In the lab, unstrained SiO2 (P41212) shows an electronic permittivity of 2.2 (along c). alpha-cristobalite SiO₂ (-0.5% uniaxial strain along [001]) was studied in GGA-PBE, where its lowest optical phonon frequency at Γ (imaginary shown as negative) equals 43.46 cm⁻¹ and its average high-frequency dielectric constant equals 2.227.